DFT results

With DFT-PBE, we obtain for NaCl-type sodium bromide a ΔE_f of -1.65 eV/atom. As measured, NaBr (Fm-3m) has a formation enthalpy of -361.4 kJ/mol (B1, 298 K). With r²SCAN+rVV10, we obtain for B2NP (Cm, monoclinic) (uniaxially strained by +1.2% along [001]) an E_strained − E_unstrained of 1.856 meV atom⁻¹ and an axial stress under uniaxial loading (tensile positive) of 5.329 GPa. With DFT-PBEsol, we obtain for K3Ta2NbO9 (P4/mmm, tetragonal) ((110)-plane biaxial strain: -1%) an E_strained − E_unstrained of 3.316 meV atom⁻¹ and a mean in-plane normal stress in the tension-positive convention of -4.093 GPa. Calculations on MnFeTe2 (P-3m1) (+1% biaxial strain in the (0001) plane) with MACE-MPA-0 (machine-learned potential) yield a volume of 21.0 A^3/atom. With TPSS, we obtain for In2Al2As3Bi (Pm, monoclinic) a ΔE_f of -0.19 eV/atom. Calculations on LiMg (P-6m2, hexagonal) ((10-10)-plane biaxial strain: +1.5%) with CHGNet 0.3.0 (machine-learned potential) yield a wavenumber of the lowest-lying optical phonon at the Brillouin zone centre (negative if imaginary) of 104.8 cm⁻¹. Calculations on V2CP (P63/mmc) (on the lattice of Nb2CP) with LAK yield an electronic density of states near the Fermi level (within about 0.2 eV) of 0.606 states/eV per atom. Calculations on CrNbS2O10 (P4, tetragonal) with DFT-PBEsol yield a volume of 11.3 A^3/atom. With GW (G0W0 from PBE), we obtain for Al4Se3S (P3m1, trigonal) a calculated minimum direct band gap of 3.342 eV. Calculations on spinel Y2CdS4 (under biaxial strain of +3% in the (001) plane, other dimensions fixed) with DFT-r2SCAN yield a static dielectric constant κ of 14.5. Calculations on chalcopyrite lithium indium disulfide with DFT-r2SCAN yield a volume of 22.8 A^3/atom. In the lab, LiInS2 (Pna21) shows a volume of 22.43 Å³/atom (diffraction). Calculations on GeSn2N4 (P21/m) (+3.6% shear strain between [100] and [010]) with r²SCANh yield a calculated minimum direct band gap of 1.715 eV. With DFT-PBEsol, we obtain for delta-niobium(III) nitride an electronic density of states near the Fermi level (within about 0.2 eV) of 0.475 states/eV per atom, a mean Fermi velocity ⟨v_F⟩ of 8.617 10⁵ m/s, a Hill shear modulus of 149.1 GPa, a VRH Young's modulus of 389.5 GPa, an elastic stiffness coefficient c11 of 727.2 GPa and an elastic stiffness coefficient c12 of 139.2 GPa. When NbN (Fm-3m) is measured, the shear modulus is 165 GPa (Voigt average of elastic constants measured by neutron scattering), the Young's modulus is 360 GPa (cubic, 298 K), the C11 is 608 GPa (295 K, neutron scattering) and the C12 is 134 GPa (295 K, neutron scattering). Calculations on Hf2Ti2CrC5 (R-3m, rhombohedral) ((0001)-plane biaxial strain: +1%) with DFT-PBEsol yield an out-of-plane strain ε_⊥ for the (0001) orientation of -0.606 %. With AM05, we obtain for AuZn3 (P-6m2, hexagonal) (in the unit cell of AuCu3) an electronic density of states near the Fermi level (within about 0.2 eV) of 0.205 states/eV per atom and a mean Fermi velocity ⟨v_F⟩ of 10.51 10⁵ m/s. Calculations on KGaCuAs2 (P-4m2, tetragonal) with MS2 (remark: doubtful) yield an electronic density of states near the Fermi level (within about 0.2 eV) of 0.188 states/eV per atom. With DFT (LDA), we obtain for Ga4TeSe2S (Cm) (+1.2% biaxial strain in the (001) plane) an E_strained − E_unstrained of 1.658 meV atom⁻¹ and a mean in-plane normal stress in the tension-positive convention of 1.122 GPa. Calculations on Co2Ni2GeSi3 (Pm) (+0.8% biaxial strain in the (001) plane) with WC yield an electronic density of states near the Fermi level (within about 0.2 eV) of 0.375 states/eV per atom, an E_strained − E_unstrained of 1.456 meV atom⁻¹ and a mean in-plane normal stress in the tension-positive convention of 2.351 GPa. Calculations on KLaHf2O6 (Fm-3m, cubic) (under 12 GPa) with DFT-r2SCAN yield an a-axis length of 8.059 Å, a theoretical density of 8.006 g/cc, a mean nearest-neighbour distance of 2.182 Å, a smallest first-neighbour distance of oxygen of 2.015 Å, a longest O bond length in the first coordination shell of 2.015 Å and a volumetric change of -5.706 %. Calculations on a 2D sheet of SnSSe with LAK (remark: doubtful) yield an ionization potential of 6.57 eV. With RPBE, we obtain for Sc2ZrN2S2 (P-6m2, hexagonal) a hole effective mass m_h* harmonically averaged over directions of 0.261 m_e. Calculations on GeSb2O6 (P-31m) with DFT-r2SCAN yield a calculated minimum direct band gap of 2.353 eV. Calculations on hexagonal dilithium peroxide (uniaxially strained by -0.8% along [11-20]) with DFT-PBE yield a wavenumber of the lowest-lying optical phonon at the Brillouin zone centre (negative if imaginary) of 124.7 cm⁻¹, an average high-frequency dielectric constant of 3.164 and an orientationally averaged refractive index in the long-wavelength limit of 1.779. Calculations on InGaO3 (Cm) (+0.8% uniaxial strain along [001]) with DFT-PBE yield an electron band mass of 0.19 m_e. With SevenNet-0 (machine-learned potential), we obtain for NbAs (I41md) a volume of 18.0 A^3/atom. Experiment gives NbAs (I41md) a volume of 17.39 Å³/atom (diffraction). Calculations on RuCo2NiSi8 (P2/m, monoclinic) ((001)-plane biaxial strain: -1%) with DFT-PBEsol yield an electronic density of states near the Fermi level (within about 0.4 eV) of 0.337 states/eV per atom, an E_strained − E_unstrained of 2.262 meV atom⁻¹ and a mean in-plane normal stress in the tension-positive convention of -2.799 GPa. Calculations on Ta2GaAl (Pmmm, orthorhombic) with SevenNet-0 (machine-learned potential) (remark: doubtful: it relaxed to a cell whose proportions differ from the given one's by over 8%) yield a Hill shear modulus of 28.78 GPa, a VRH Young's modulus of 81.37 GPa, a VRH Poisson's ratio of 0.413, a polycrystalline P-wave velocity of 4.121 km/s, a shear sound speed (polycrystalline) of 1.583 km/s and a Debye temperature from elastic constants of 209.6 K. With DFT-PBEsol, we obtain for K2WO4 (C2/m) (+1.6% biaxial strain in the (001) plane) an electron band mass of 0.59 m_e. With PBE+U, we obtain for NaEu2AlP3 (C2/m, monoclinic) an a-axis length of 13.45 Å, a lattice parameter b of 8.978 Å, a lattice parameter c of 11.56 Å and a β angle of the conventional unit cell of 108.4 degrees. Calculations on Co4HfZrSi4 (C2/m) (-0.75% uniaxial strain along [001]) with DFT-PBE yield a longest Si bond length in the first coordination shell of 2.344 Å and a mean transverse normal strain of 0.215 %. With DFT-HSE06, we obtain for a 2D sheet of NiClBr a net magnetization of 0.67 μB per atom. Calculations on Co5Ag6Au (P3m1, trigonal) with EAM (force field) yield a Hill shear modulus of 45.39 GPa, a VRH Young's modulus of 123.1 GPa, an elastic stiffness coefficient c11 of 214.7 GPa, an elastic stiffness coefficient c12 of 125.1 GPa, an elastic stiffness coefficient c13 of 96.40 GPa and an elastic stiffness coefficient c33 of 217.3 GPa.